Task: estimate the GW (G₀W₀@r2SCAN) result for triclinic ordered CuIn0.5Al0.5Se0.5S1.5 in P1, #1.
Answer: computed minimum vertical gap between the valence and conduction bands 1.87 eV, computed electronic band gap Eg with SOC included 1.87 eV and computed min. direct gap (incl. SOC) 1.87 eV

Experiment gives Cu2SiS3 (Cc) a band gap of 2.56 eV (powder).
Task: estimate the GW (G₀W₀@r2SCAN) result for orthorhombic Cu2SiS3 in Imm2, #44.
Answer: computed minimum vertical gap between the valence and conduction bands 1.31 eV, computed electronic band gap Eg with SOC included 1.26 eV and computed min. direct gap (incl. SOC) 1.31 eV

Q: What does HSE06 hybrid DFT give for CaNiN in P42/mmc?
A: The computed minimum vertical gap between the valence and conduction bands is 0.69 eV.

Q: What does HSE06 hybrid DFT give for monoclinic UHf2Se6 in C2/m, #12?
A: The computed minimum vertical gap between the valence and conduction bands is 1.39 eV.

Measurements on FeS (P-62c) find a band gap of 0.1 eV (p-type).
Task: estimate the HSE06 hybrid DFT result for orthorhombic iron monosulfide in Cmme, #67.
Answer: computed minimum vertical gap between the valence and conduction bands 2.24 eV

Q: What does G₀W₀@PBE give for orthorhombic PbVO2(SeO3)F in Pbca, #61 (on the r2SCAN structure)?
A: The computed minimum vertical gap between the valence and conduction bands is 4.71 eV.

Task: estimate the GW (G₀W₀@r2SCAN) result for orthorhombic ordered Cd0.5Zn0.5O in Pna21, #33.
Answer: computed minimum vertical gap between the valence and conduction bands 1.77 eV, computed electronic band gap Eg with SOC included 1.75 eV and computed min. direct gap (incl. SOC) 1.75 eV

Task: estimate the GW (G₀W₀@HSE06) result for monoclinic AgHg2InS4 in Cm, #8.
Answer: computed minimum vertical gap between the valence and conduction bands 1.06 eV

Task: estimate the GW (G₀W₀@r2SCAN) result for hexagonal BaAgP in P63/mmc, #194.
Answer: computed minimum vertical gap between the valence and conduction bands 1.21 eV, computed electronic band gap Eg with SOC included 0.88 eV and computed min. direct gap (incl. SOC) 1.20 eV

Q: What does HSE06 hybrid DFT give for KLiCuF6 in C2/m?
A: The computed minimum vertical gap between the valence and conduction bands is 0.92 eV.

Task: estimate the GW (G₀W₀@HSE06) result for monoclinic Cu2HgSnTe3Se in Cm, #8.
Answer: computed minimum vertical gap between the valence and conduction bands 0.43 eV

In the lab, CuGaSe2 (I-42d) shows a band gap of 1.68 eV (chalcopyrite).
Task: estimate the GW (G₀W₀@r2SCAN) result for chalcopyrite CGSe.
Answer: computed minimum vertical gap between the valence and conduction bands 1.34 eV, computed electronic band gap Eg with SOC included 1.31 eV and computed min. direct gap (incl. SOC) 1.31 eV

When Zn4InGaO7 (amorphous) is measured, the optical gap is 2.85 eV (298 K, nominal target composition, film Zn content differs, Tauc plot).
Q: What does GW (G₀W₀@r2SCAN) give for hexagonal Zn4InGaO7 in P63/mmc, #194?
A: The computed minimum vertical gap between the valence and conduction bands is 3.38 eV, the computed electronic band gap Eg with SOC included is 3.37 eV and the computed min. direct gap (incl. SOC) is 3.37 eV.

Task: estimate the r2SCAN meta-GGA result for PdTaF6 in I4/mmm.
Answer: computed minimum vertical gap between the valence and conduction bands 1.04 eV and computed electronic band gap Eg with SOC included 0.84 eV

Task: estimate the HSE06 hybrid DFT result for rhombohedral Rb2KPa3S8 in R3m, #160.
Answer: computed minimum vertical gap between the valence and conduction bands 0.29 eV

When Cu2ZnGeS4 (I-42m) is measured, the band gap is 2.25 eV (stannite, 300 K, direct).
Q: What does GW (G₀W₀@r2SCAN) give for stannite CZGeS?
A: The computed minimum vertical gap between the valence and conduction bands is 1.64 eV, the computed electronic band gap Eg with SOC included is 1.62 eV and the computed min. direct gap (incl. SOC) is 1.62 eV.

In the lab, BaCuSF (P4/nmm) shows a band gap of 3.2 eV (optical measurement).
Task: estimate the GW (G₀W₀@r2SCAN) result for tetragonal barium copper sulfide fluoride in P4/nmm, #129.
Answer: computed minimum vertical gap between the valence and conduction bands 3.15 eV, quasi-particle pole strength at the valence band top 0.73, quasiparticle weight at the conduction band minimum 0.80, computed electronic band gap Eg with SOC included 3.13 eV and computed min. direct gap (incl. SOC) 3.13 eV

Experiment gives AlVTe2O8 (P21/c) a band gap of 2.9 eV (UV-vis diffuse reflectance).
Task: estimate the G₀W₀@HSE06 result for AlVTe2O8 in P21/c (on the r2SCAN+rVV10 structure).
Answer: computed minimum vertical gap between the valence and conduction bands 4.77 eV

Measurements on SrCu2O2 (I41/amd) find a band gap of 3.2 eV (p-type).
Task: estimate the G₀W₀@HSE06 result for tetragonal SrCu2O2 in I41/amd, #141 (on the r2SCAN structure).
Answer: computed minimum vertical gap between the valence and conduction bands 3.82 eV

Q: What does HSE06 hybrid DFT give for Ag2NpBr6 in P-31m?
A: The computed minimum vertical gap between the valence and conduction bands is 2.28 eV.

Experimentally, CuInS2 (I-42d) has a band gap of 1.53 eV (chalcopyrite, 300 K) and a band gap of 1.53 eV (chalcopyrite).
Q: What does GW (G₀W₀@r2SCAN) give for chalcopyrite copper indium disulfide?
A: The computed minimum vertical gap between the valence and conduction bands is 0.99 eV, the computed electronic band gap Eg with SOC included is 0.96 eV and the computed min. direct gap (incl. SOC) is 0.96 eV.

As measured, CuInTe2 (I-42d) has a band gap of 0.96 eV (approximate).
Task: estimate the G₀W₀@r2SCAN, plus r2SCAN's shift by spin-orbit coupling result for chalcopyrite copper indium ditelluride (on the r2SCAN+rVV10 structure).
Answer: computed minimum vertical gap between the valence and conduction bands 0.78 eV

Q: What does G₀W₀@HSE06 give for tetragonal iron trigallide in P42/mnm, #136 (on the r2SCAN structure)?
A: The computed minimum vertical gap between the valence and conduction bands is 1.07 eV.

Measurements on FeTe2 (Pnnm) find a band gap of 0.92 eV (marcasite, polycrystal, thermal gap, from data above 600 K).
Q: What does GW (G₀W₀@r2SCAN) give for marcasite FeTe2 in Pnnm?
A: The computed minimum vertical gap between the valence and conduction bands is 1.11 eV, the quasi-particle pole strength at the valence band top is 0.75, the quasiparticle weight at the conduction band minimum is 0.67, the computed electronic band gap Eg with SOC included is 0.60 eV and the computed min. direct gap (incl. SOC) is 1.16 eV.

Task: estimate the r2SCAN+D4 result for hexagonal zirconium(III) chloride in P63/mcm, #193.
Answer: computed minimum vertical gap between the valence and conduction bands 0.32 eV

Q: What does GW (G₀W₀@HSE06) give for monoclinic Ag2HgGeTeSe3 in Cm, #8?
A: The computed minimum vertical gap between the valence and conduction bands is 0.59 eV.

Q: What does GW (G₀W₀@HSE06) give for Cu3AsSeS3 in Cm?
A: The computed minimum vertical gap between the valence and conduction bands is 0.74 eV.

Task: estimate the HSE06 hybrid DFT result for rhombohedral Sc6AtO12 in R-3, #148.
Answer: computed minimum vertical gap between the valence and conduction bands 1.32 eV and computed electronic band gap Eg with SOC included 1.31 eV

Measurements on LaCuOTe (P4/nmm) find a band gap of 2.31 eV (298 K, bulk sample).
Task: estimate the G₀W₀@r2SCAN, plus r2SCAN's shift by spin-orbit coupling result for tetragonal lanthanum copper oxytelluride in P4/nmm, #129 (on the r2SCAN structure).
Answer: computed minimum vertical gap between the valence and conduction bands 2.25 eV

Q: What does GW (G₀W₀@r2SCAN) give for orthorhombic AgInSeS in I212121, #24?
A: The computed minimum vertical gap between the valence and conduction bands is 1.44 eV, the computed electronic band gap Eg with SOC included is 1.42 eV and the computed min. direct gap (incl. SOC) is 1.42 eV.

Q: What does HSE06 hybrid DFT give for MoOF2 in I4/m?
A: The computed minimum vertical gap between the valence and conduction bands is 1.82 eV.

Task: estimate the GW (G₀W₀@HSE06) result for monoclinic Cu2CdGeTe3Se in Cm, #8.
Answer: computed minimum vertical gap between the valence and conduction bands 0.92 eV